Computed values

Formula  Symmetry  Case  Method  Remark  Result  experiment
tetragonal W2MnPtNi2  P4mm, No. 99  -  LAK  not the ground state  N(E) within ~0.2 eV of EF 0.552 states/eV per atom; spin polarization near EF 0.55 %; maximum spin magnetic moment on a single atom 3.754 μ_B  -
tetragonal Nb3Ru4Ti  I4/mmm, No. 139  -  HSE06  -  N(E) within ~0.2 eV of EF 0.723 states/eV per atom  -
tetragonal CoNi2Hg  P4/mmm, No. 123  -  WC  -  N(E) within ~0.2 eV of EF 1.103 states/eV per atom; avg. Fermi velocity vF 2.493 10⁵ m/s; spin polarization near EF -66.27 %; maximum spin magnetic moment on a single atom 1.794 μ_B  -
La2Pt2Pd2P3  I-4m2  -  HSE06  -  N(E) within ~0.2 eV of EF 0.189 states/eV per atom  -
tetragonal In2B2PSb3  P-4m2, No. 115  -  LDA  -  N(E) within ~0.2 eV of EF 0.093 states/eV per atom  -
MoVS2Se2  P-6m2  -  r2SCAN+D3(BJ)  -  N(E) within ~0.2 eV of EF 0.270 states/eV per atom; spin polarization near EF -39.21 %; arithmetic mean of the Voigt and Reuss shear moduli 33.68 GPa; polycrystalline Young's modulus (Hill) 82.09 GPa; elastic stiffness constant C11 176.5 GPa; elastic stiffness constant C12 37.29 GPa  -
rhombohedral Ti2Mo2C3  R-3m, No. 166  using the Zr2Mo2C3 cell parameters  r²SCAN  -  N(E) within ~0.2 eV of EF 0.552 states/eV per atom  -
tetragonal Ca2Cu3AlGe4  P-4m2, No. 115  -  r²SCAN  -  N(E) within ~0.2 eV of EF 0.247 states/eV per atom  -
tetragonal MgPt4PdSb  P4/mmm, No. 123  ε_biax = +1.5% in the (001) plane, all other strains zero  PBEsol  -  N(E) within ~0.2 eV of EF 0.391 states/eV per atom; strain energy per atom 7.742 meV/atom; mean biaxial stress (tension positive) 5.665 GPa  -
monoclinic Hf2Co3Ni4  C2/m, No. 12  -  optPBE-vdW  -  N(E) within ~0.2 eV of EF 0.896 states/eV per atom; spin polarization near EF -18.50 %; maximum spin magnetic moment on a single atom 0.854 μ_B  -
cubic uranium trialuminide (UAl3)  Pm-3m, No. 221  -  r²SCAN  not the ground state  N(E) within ~0.2 eV of EF 0.656 states/eV per atom; spin polarization near EF 39.94 %; maximum spin magnetic moment on a single atom 2.236 μ_B  -
orthorhombic HfZr2CoNi2Al3  Amm2, No. 38  (001) biaxial strain, ε = +2%  r2SCAN+SOC  -  N(E) within ~0.2 eV of EF 0.647 states/eV per atom; strain energy per atom 8.874 meV/atom; mean biaxial stress (tension positive) 4.428 GPa  -
TiRh4Al5  P4/mmm  -  SCAN  -  N(E) within ~0.2 eV of EF 0.319 states/eV per atom  -
Mo6InSi  P4/mmm  on the lattice of Mo6AlSi  MS0  -  N(E) within ~0.2 eV of EF 0.744 states/eV per atom  -
tetragonal Fe3Pt2Pd5  P4/mmm, No. 123  -  HSE06  -  N(E) within ~0.2 eV of EF 0.366 states/eV per atom; spin polarization near EF -39.95 %; maximum spin magnetic moment on a single atom 3.464 μ_B  -
tetragonal U2Ru2Ga  P4/mbm, No. 127  -  rMS-RPBEl  -  N(E) within ~0.2 eV of EF 1.489 states/eV per atom  -
Sc2ZrTiCo4  P4/mmm  +2.4% biaxial strain in the (100) plane  PBEsol  -  N(E) within ~0.2 eV of EF 0.654 states/eV per atom; spin polarization near EF 22.33 %; maximum spin magnetic moment on a single atom 0.734 μ_B; strain energy per atom 11.33 meV/atom; mean biaxial stress (tension positive) 5.139 GPa  -
rhombohedral AgAl4  R-3m, No. 166  -1.2% uniaxial strain parallel to [1-100]  PBEsol  -  N(E) within ~0.2 eV of EF 0.333 states/eV per atom; strain energy per atom 0.446 meV/atom; uniaxial tensile stress (negative in compression) -0.862 GPa  -
SnTi2SSe5  P3m1  -  rev-vdW-DF2  -  N(E) within ~0.2 eV of EF 0.277 states/eV per atom  -
orthorhombic SnSiC2  Pmm2, No. 25  -  r²SCAN  -  N(E) within ~0.2 eV of EF 0.289 states/eV per atom; avg. Fermi velocity vF 6.638 10⁵ m/s  -
hexagonal Fe3Sn  P6_3/mmc, No. 194  ε_biax = +1% in the (10-10) plane, all other strains zero  HSE06  -  N(E) within ~0.2 eV of EF 0.324 states/eV per atom; spin polarization near EF -25.94 %; maximum spin magnetic moment on a single atom 3.091 μ_B  unstrained Fe3Sn (P63/mmc): ordered moment = 2.27 μB (single crystal, for Fe, 2 K, SQUID saturation magnetisation per Fe)
rhombohedral MgMn2C  R3m, No. 160  -  r²SCAN  -  N(E) within ~0.2 eV of EF 0.363 states/eV per atom; avg. Fermi velocity vF 3.272 10⁵ m/s; spin polarization near EF -41.48 %; arithmetic mean of the Voigt and Reuss shear moduli 79.93 GPa; polycrystalline Young's modulus (Hill) 192.3 GPa; elastic stiffness constant C11 258.1 GPa  -
Pb2Se3  R-3c  -0.5% biaxial strain in the (0001) plane  r2SCAN+rVV10  -  N(E) within ~0.2 eV of EF 0.805 states/eV per atom; strain energy per atom 0.239 meV/atom; mean biaxial stress (tension positive) -0.224 GPa  -
CaCuO2  Cmmm  +1.5% uniaxial strain along [001], other dimensions held  vdW-DF-cx  -  N(E) within ~0.2 eV of EF 0.265 states/eV per atom  -